Simulation summary

formula; space group; method; result; experiment
YCuAg₂; Cmcm, #63; r2SCAN; "optical absorption per unit volume of a small spherical particle in water between 400 and 700 nm 24 μm²/μm³; optical absorption per unit volume of a small spherical particle in water between 700 and 1350 nm 5.1 μm²/μm³"; -
Cu₂GeS₃; Cmc2₁, #36; r2SCAN+SOC; r2SCAN band gap with spin-orbit coupling 0.67 eV; Cu2GeS3 (Cc): band gap = 1.59 eV (exciton photoluminescence)
CaMnCoC₂; I4̄m2, #119; r2SCAN; "EFG V_zz (C) 1.30 ×10²¹ V/m²; asymmetry parameter η of the C EFG tensor 0.98"; -
Ti2Co2BiSb; Pm; r2SCAN shifted to the HSE06 gap; "refractive index at 589 nm for light polarized along c 8.09; index of refraction for 589 nm light polarized perpendicular to the bc-plane 8.13; RI at 589 nm (along b) 8.21"; -
CrP₅O₁₅; P2₁/m, #11; r2SCAN+U+rVV10 shifted to the HSE06 gap; ideal PCE at 0.5 μm absorber thickness (direct transitions only) 27.6 %; -
La₂Te₂S; Ibam, #72; r2SCAN+rVV10; "average Bader volume of La 23.1 Å³; average Bader volume of Te 45.9 Å³; average Bader volume of S 28.3 Å³"; -
Rb3Tl2PuO6; C2/m; r2SCAN; plutonium site moment 1.15 μ_B; -
orthorhombic inverse perovskite Sr₃SiO; -; r2SCAN+rVV10; "EFG V_zz (Si) 1.00 ×10²¹ V/m²; asymmetry parameter η of the Si EFG tensor 0.99; EFG V_zz (O) 0.156 ×10²¹ V/m²; asymmetry parameter η of the O EFG tensor 0.44; modulus of the oxygen nuclear quadrupole coupling e²Qq/h 0.096 MHz; highest pure quadrupole resonance frequency of oxygen 0.028 MHz"; -
Y₄BiAs₃; P6₃/mmc, #194; r2SCAN+rVV10; average interband ε₂ between 800 and 2500 nm 10; -
Ti₃PtAl₂C; Fd3̄m, #227; r2SCAN; "Fermi-level DOS projected onto Ti 3d orbitals (per eV per Ti atom) 1.38; Fermi-level DOS projected onto Pt 5d orbitals (per eV per Pt atom) 0.28; Fermi-level DOS projected onto Al 3p orbitals (per eV per Al atom) 0.49; Fermi-level DOS projected onto C 2p orbitals (per eV per C atom) 0.059"; -
V₂CrPd₈; C2/m, #12; r2SCAN; formation energy per atom -0.23 eV per atom; -
Pd₂AuZn₉; P4/mmm, #123; r2SCAN; density of states at the Fermi level 0.28 per eV per atom; -
Na₃Ba₂SrBiSb₂; Amm2, #38; r2SCAN+rVV10; "EFG V_zz (Ba) 9.85 ×10²¹ V/m²; asymmetry parameter η of the Ba EFG tensor 0.06; modulus of the barium nuclear quadrupole coupling e²Qq/h 56.2 MHz; highest pure quadrupole resonance frequency of barium 28.1 MHz; EFG V_zz (Sr) 4.98 ×10²¹ V/m²; asymmetry parameter η of the Sr EFG tensor 0.01"; -
NpOBr2; Cm; r2SCAN+rVV10; average volume per atom 23.6 Å3/atom; -
Pt₅Ag₂ZnB₂; P4/mbm, #127; r2SCAN; formation energy per atom -0.25 eV per atom; -
Sc₃Pd₂Zn₄; C2/m, #12; r2SCAN; "imaginary part of the interband dielectric function at 0.5 eV 55; imaginary part of the interband dielectric function at 0.75 eV 36; imaginary part of the interband dielectric function at 1 eV 36; imaginary part of the interband dielectric function at 1.25 eV 29; imaginary part of the interband dielectric function at 1.5 eV 24; imaginary part of the interband dielectric function at 2 eV 15"; -